DFT results

Compound & Symmetry & Case & Method & Result & observed \\
\hline
holmium(III) telluride & Fddd, orthorhombic & - & r2SCAN+rVV10 with independent particles and HSE06's gap & spread of the onset of absorption between polarisations 0.32 eV; electronic permittivity by independent particles 8.52; limiting solar efficiency of a film 500 nm thick 10.9 %; absorption coefficient at 589 nm 1.39 per μm & - \\
Pr2K4TeSe2S4 & P2, monoclinic & gap: HSE06, wavelength: 589, thickness: 500 & r2SCAN with independent particles and HSE06's gap & spread of the onset of absorption between polarisations 0.12 eV; absorption coefficient at 589 nm 0.01 per μm; limiting solar efficiency of a film 500 nm thick 9.5 %; electronic permittivity by independent particles 5.53 & - \\
Ga8Ge2As8H9Cl8F & P3m1, trigonal & - & r2SCAN with independent particles and HSE06's gap & spread of the onset of absorption between polarisations 2.98 eV; electronic permittivity by independent particles 5.50; limiting solar efficiency of a film 500 nm thick 26.3 %; absorption coefficient at 589 nm 1.59 per μm & - \\
KRbTe2 & P-62m, hexagonal & - & r2SCAN+rVV10 with independent particles and HSE06's gap & spread of the onset of absorption between polarisations 0.79 eV; electronic permittivity by independent particles 4.55; limiting solar efficiency of a film 500 nm thick 3.8 %; absorption coefficient at 589 nm 0.26 per μm & - \\
Ge2SiH2SeCl2 & P21/c & - & r2SCAN with independent particles and HSE06's gap & spread of the onset of absorption between polarisations 2.76 eV; electronic permittivity by independent particles 4.81; limiting solar efficiency of a film 500 nm thick 25.4 %; absorption coefficient at 589 nm 7.34 per μm & - \\
SiTeSe & C2/m & - & r2SCAN+rVV10 with independent particles and HSE06's gap & spread of the onset of absorption between polarisations 0.23 eV; electronic permittivity by independent particles 6.43; limiting solar efficiency of a film 500 nm thick 13.1 %; absorption coefficient at 589 nm 0.53 per μm & - \\
MoHgAsPSe2 & P3m1, trigonal & gap: HSE06, wavelength: 954, thickness: 500 & r2SCAN+rVV10 with independent particles and HSE06's gap & spread of the onset of absorption between polarisations 0.29 eV; absorption coefficient at 954 nm 1.89 per μm; limiting solar efficiency of a film 500 nm thick 31.2 %; electronic permittivity by independent particles 15.00 & - \\
RhFeNa2O4 & P2/m, monoclinic & gap: HSE06, wavelength: 193, thickness: 500 & r2SCAN+U with independent particles and HSE06's gap & spread of the onset of absorption between polarisations 1.04 eV; absorption coefficient at 193 nm 88.45 per μm; limiting solar efficiency of a film 500 nm thick 12.6 %; electronic permittivity by independent particles 4.73 & - \\
titanium(III) oxide & Fddd, orthorhombic & - & r2SCAN+U with independent particles and r2SCAN+U's gap & spread of the onset of absorption between polarisations 0.38 eV; electronic permittivity by independent particles 14.15; absorption coefficient at 589 nm 40.62 per μm; limiting solar efficiency of a film 30 nm thick 7.8 % & Ti2O3 (R-3c): electronic permittivity = 27.7 (along c, IR reflectance oscillator fit) \\
cupric oxide & P-1, triclinic & gap: own, wavelength: 589, thickness: 30 & r2SCAN+U with independent particles and r2SCAN+U's gap & spread of the onset of absorption between polarisations 0.09 eV; absorption coefficient at 589 nm 17.49 per μm; limiting solar efficiency of a film 30 nm thick 15.2 %; electronic permittivity by independent particles 7.49 & CuO (C2/c): electronic permittivity = 6.45 (polycrystal, ellipsometry) \\
AgMgHgAlO4 & P2/m & - & r2SCAN with independent particles and HSE06's gap & spread of the onset of absorption between polarisations 0.14 eV; electronic permittivity by independent particles 5.61; limiting solar efficiency of a film 500 nm thick 8.3 %; absorption coefficient at 589 nm 0.00 per μm & - \\
Li24B3As3(PO4)8 & P321 & - & r2SCAN with independent particles and HSE06's gap & spread of the onset of absorption between polarisations 1.99 eV; electronic permittivity by independent particles 3.85; limiting solar efficiency of a film 500 nm thick 33.3 %; absorption coefficient at 589 nm 7.49 per μm & - \\